Simulation summary

formula	space group	case	theory	remark	result	measured
Ra2Sn	Fm-3m	(311) surface, 10.2 Å film	PET-MAD-S 1.6 (machine-learned potential)	-	surface energy per unit area 0.46 J/m2	-
rhombohedral titanium indium nitride Ti2InN	R3m	neutral H interstitial defect (H_i), 28-atom simulation cell, with respect to the elemental phases	LDA	doubtful: it includes the strain energy of another functional's geometry	defect formation enthalpy ΔH_f -0.51 eV	-
monoclinic copper cadmium aluminum telluride CuCdAlTe3	Cm	(010) surface plane, t_film = 4.3 Å	HISS	-	conduction band minimum below the vacuum level 2.99 eV	-
tetragonal scandium gallium telluride Sc5GaTe4	I4/m	neutral vacant Te site (VTe), 30-atom simulation cell, with respect to the elemental phases	HSE06	doubtful: it includes the strain energy of another functional's geometry	defect formation enthalpy ΔH_f 3.90 eV	-
rhombohedral Sr2AsCl	R-3m	neutral As on the Cl site (AsCl), 28 atoms/cell	LDA	doubtful	M_tot per cell 0.468 μ_B; maximum site-projected spin moment 0.132 μ_B	-
orthorhombic Mg-Rh-In compound Mg2Rh3In	Cmmm	neutral vacant In site (VIn), 54 atoms/cell	PBEsol	-	average DOS within approximately ±0.4 eV of the Fermi level 0.650 states/eV per atom	-
tetragonal manganese distannide	I4/mcm	-	mBEEF	-	average DOS within approximately ±0.4 eV of the Fermi level 0.633 states/eV per atom; spin polarisation near the Fermi level -39.32 %; maximum site-projected spin moment 3.690 μ_B	ordered moment 2.33 μB (for Mn, neutron diffraction)
cubic calcium magnesium nitride Ca6Mg2N	Fm-3m	(111) surface plane, t_film = 5.9 Å	PBEsol	-	average DOS within approximately ±0.2 eV of the Fermi level 1.052 states/eV per atom	-
K2NaBi	P63/mmc	-	MS0	doubtful: the gap is so narrow that the bands may be inverted	electron effective mass m* 0.08 m_0	-
monoclinic copper iridium sulfide CuIrS2	P2_1/m	(100) surface plane, t_film = 11.8 Å	r2SCAN	-	calculated band gap 0.97 eV	-
trigonal carborundum	P3m1	Cl incorporated on the C sublattice (ClC) (site 2 of 5), 1 in every 20 substituted	LMBJ	doubtful	M_tot per cell 0.104 μ_B; maximum site-projected spin moment 0.001 μ_B	-
cubic Ti-Pt-Cu-Al compound TiPtCuAl	F-43m	(110) surface plane, t_film = 4.3 Å	r2SCAN	-	average DOS within approximately ±0.2 eV of the Fermi level 0.736 states/eV per atom	-
trigonal Nb-Mo-Co compound NbMoCo4	P-3m1	-	HSEsol	doubtful	net magnetization 1.43 Bohr magnetons per atom	-
rhombohedral ordered GaSe0.5S0.5	R-3m	neutral Ga on the S site (GaS), 32 atoms/cell	r²SCAN+D3(BJ)	doubtful: the moment doesn't fit the electron count, so bands are partly filled on this k-mesh	M_tot per cell 0.778 μ_B; maximum site-projected spin moment 0.144 μ_B	-
rhombohedral Y-Zr-Zn compound YZr2Zn9	R-3m	-	HSE06	-	average DOS within approximately ±0.4 eV of the Fermi level 0.540 states/eV per atom	-
orthorhombic Pt-Pd-Sn compound PtPd8Sn2	Immm	(001) surface plane, t_film = 17.8 Å	r²SCAN-L	-	E_vac − E_F 4.73 eV	-
rhombohedral Ba-Pd-Cu compound Ba8Pd3Cu	R-3m	Ni incorporated on the Pd sublattice (NiPd), 1 in every 6 substituted	r2SCAN	-	average DOS within approximately ±0.4 eV of the Fermi level 0.769 states/eV per atom	-
rhombohedral ordered Hg0.6Zn0.4Te	R3m	(11-20) surface plane, t_film = 4.5 Å	PBEsol	-	conduction band minimum below the vacuum level 3.56 eV	-
chalcopyrite silver aluminum ditelluride	-	Rh incorporated on the Al sublattice (RhAl), 1 in every 8 substituted	N12	-	calculated largest gap near E_F 0.332 eV; calculated occupied-unoccupied gap 0.000 eV	undoped AgAlTe2 (I-42d): band gap 2.27 eV
tetragonal InSb2O4Br	P4/mmm	neutral vacant Br site (VBr), 32-atom simulation cell, with respect to the elemental phases	HSE06	doubtful: it includes the strain energy of another functional's geometry	defect formation enthalpy ΔH_f 2.55 eV	-
hexagonal Ca-Ag-In compound CaAg2In	P6_3/mmc	(10-10) surface plane, t_film = 12.3 Å	WC	-	calculated band gap 0.00 eV	-
GeAs2Te4	R-3m	sheet, 2 layers	rVV10	-	harmonic mean of the directional hole effective masses 0.237 m_0	-
monoclinic InAl2Cu4BS8	C2	-	TPSS	-	average volume per atom 18.2 A^3/atom	-
Ti3Pt	Pm-3n	Mo substituting for Pt, 1 in 8	LDA	-	average DOS within approximately ±0.4 eV of the Fermi level 1.315 states/eV per atom	-
rhombohedral ordered Y2AgIn0.5Ga0.5	R-3m	(11-20) surface plane, t_film = 12.8 Å	PBEsol	-	surface energy per unit area 1.11 J/m2	-
Cu3In2	P-3m1	(0001) surface, 16.1 Å film	HSE06	-	average DOS within approximately ±0.2 eV of the Fermi level 0.269 states/eV per atom	-
MnS2O6F2	P-3	sheet, 2 layers	r²SCAN+D3(BJ)	-	net magnetization 0.45 Bohr magnetons per atom	-
monoclinic manganese gold oxide MnAuO3	P2_1/m	neutral H interstitial defect (H_i), 30 atoms/cell	vdW-DF-cx	not the ground state; doubtful: the moment doesn't fit the electron count, so bands are partly filled on this k-mesh	M_tot per cell 23.69 μ_B; maximum site-projected spin moment 3.736 μ_B	-
tetragonal MnAg2GeS4	I-4	P incorporated on the S sublattice (PS), 1 in every 16 substituted	LDA	doubtful: it includes the strain energy of another functional's geometry	substitution energy E_sub 1.43 eV	-
trigonal ordered Mg0.625Zn0.375O	P3m1	neutral vacant O site (VO) (site 1 of 8), 48-atom simulation cell, with respect to the elemental phases	PBEsol	-	defect formation enthalpy ΔH_f 4.35 eV	-
hexagonal tantalum tungsten nitride TaW4N5	P-6m2	neutral vacant N site (VN) (site 3 of 3), 40 atoms/cell	HSEsol	-	average DOS within approximately ±0.4 eV of the Fermi level 0.339 states/eV per atom	-
tetragonal In2GeS	I-42d	(110) surface plane, t_film = 8.5 Å	TASK	-	conduction band minimum below the vacuum level 3.23 eV	-